| Crystal | Space group | System | observed | Method | Remark | Result |
|---|---|---|---|---|---|---|
| C₂N₂S | Pbca | - | - | r2SCAN+D3(BJ)-ATM | - | electron band mass 1.64 m₀ |
| β-arsenic telluride | - | uniaxially strained by +2.4% along [0001] | unstrained As2Te3 (C2/m): volume = 28.45 Å³/atom (diffraction) | rev-vdW-DF2 | - | average volume per atom 28.4 A^3/atom |
| ordered Fr₂KI₀.₅Cl₂.₅ | P3̄m1 | - | - | hybrid DFT (HSE06) | - | electron band mass 0.41 m₀ |
| magnesium indium oxide | Cmce | - | - | HSEsol | - | calculated band gap E_g 2.15 eV |
| La₃Al₁₅Zr₅O₃₇ | Cc | - | - | MACE-MPA-0 (machine-learned potential) | - | enthalpy of formation -3.19 eV atom⁻¹ |
| Rh₂GeAs | Pmc2₁ | - | - | TM | - | N(E) within ~0.2 eV of E_F 0.185 states/eV per atom |
| In₃Te₂ | R3̄m | external pressure of 3 GPa | - | DFT (r2SCAN) | - | average volume per atom 28.8 A^3/atom |
| Pd4In | Imma | - | - | DFT-PBEsol | - | N(E) within ~0.2 eV of E_F 0.759 states/eV per atom |
| PtPdGe₂ | Pmn2₁ | biaxially strained by -0.75% in the (001) plane | - | DFT (r2SCAN) | - | N(E) within ~0.2 eV of E_F 0.253 states/eV per atom; ΔE vs. the undeformed cell 1.309 meV per atom; ⟨σ_∥⟩ (tension positive) -1.638 GPa |
| Ag₅Au₂ | I4/mmm | - | - | EAM (force field) | - | average volume per atom 17.0 A^3/atom |
| Al2GaPAs2 | Imm2 | +6.75% shear strain between [100] and [001] | - | GFN1-xTB (tight binding) | - | ΔE vs. the undeformed cell 13.33 meV per atom; shear stress σ_s 2.868 GPa |
| HfMoN2 | P-6m2 | at 4 GPa | - | DFT (r2SCAN) | - | volume strain ε_V -1.342 % |
| MoS3 | Pnma | - | - | rev-vdW-DF2 | - | calculated lowest direct bandgap 0.924 eV |
| Mo₂VReTe₈ | Imm2 | biaxially strained by +2% in the (010) plane | - | hybrid DFT (HSE06) | - | calculated band gap E_g 0.65 eV |
| In₂SiO₅ | Pnma | same cell size and shape as Y₂SiO₅ | - | DFT (r2SCAN) | - | electron band mass 0.30 m₀ |
| VGeO₄ | I4̄ | - | - | r2SCAN+D3(BJ)-ATM | - | net spin moment 0.17 μB/atom |
| Sr₂NiO₂Br₂ | I4/mmm | antiferromagnetic order between adjacent (110) planes | - | r2SCAN+D3(BJ) | doubtful: it includes the strain energy of another functional's geometry | total energy minus that of the run with ferromagnetic starting moments 139.9 meV per Ni atom |
| UReB₃ | P6₃/mmc | uniaxial strain ∥ [112̄0]: +2.4%, transverse dimensions constant | - | r2SCAN+SOC | - | N(E) within ~0.2 eV of E_F 0.861 states/eV per atom; ΔE vs. the undeformed cell 11.28 meV per atom; axial stress under uniaxial loading (tensile positive) 12.65 GPa |
| Sc₂HfIn | P4/mmm | - | - | DFT (LDA) | - | enthalpy of formation -0.28 eV atom⁻¹ |
| In2Al3N4P | I-4m2 | - | - | DFT (r2SCAN) | - | average volume per atom 13.7 A^3/atom |
| Ba₂MnZn₂As₂O₂ | I4/mmm | spin-paired calculation | - | DFT (r2SCAN) | - | N(E) within ~0.4 eV of E_F 0.529 states/eV per atom |
| ReMo3S2Se4Te2 | P3m1 | - | - | DFT (LDA) | - | N(E) within ~0.4 eV of E_F 0.237 states/eV per atom |
| Pb2ScBiO6 | Fm-3m | - | - | WC | - | electron band mass 0.39 m₀ |
| In₂Ga₂ZnCuO₈ | Pm | uniaxially strained by +1% along [010] | - | DFT (r2SCAN) | - | net spin moment 0.07 μB/atom |
| Co4CdIn3 | P4/mmm | - | - | PET-OMat-S (machine-learned potential) | without LO-TO splitting | highest phonon wavenumber at q = 0 (without LO–TO splitting) 201 cm-1 |
| Ti₆MoAl₅ | Cmmm | - | - | r2SCAN+rVV10+SOC | - | average volume per atom 15.8 A^3/atom |
| C₆H₁₄O₅ | C2 | external pressure of 4.5 GPa | - | HSE06+D3(BJ) | without LO-TO splitting | highest phonon wavenumber at q = 0 (without LO–TO splitting) 3398 cm-1 |
| ordered Na₀.₅Li₀.₅Sn₂Cl₅ | I422 | - | - | rev-vdW-DF2 | doubtful: it includes the strain energy of another functional's geometry | enthalpy of formation -1.30 eV atom⁻¹ |
| LiNbN₂ | R3̄m | - | - | hybrid DFT (HSE06) | - | calculated lowest direct bandgap 2.260 eV |
| MgTaRuAu | F4̄3m | - | - | DFT (LDA) | - | average volume per atom 15.7 A^3/atom |
| Tl₂SbBi | F4̄3m | - | - | SCAN+rVV10 | - | calculated band gap E_g 0.00 eV |
| BaNiCl6 | R-3m | at 1 GPa | - | DFT (r2SCAN) | - | volume strain ε_V -3.511 % |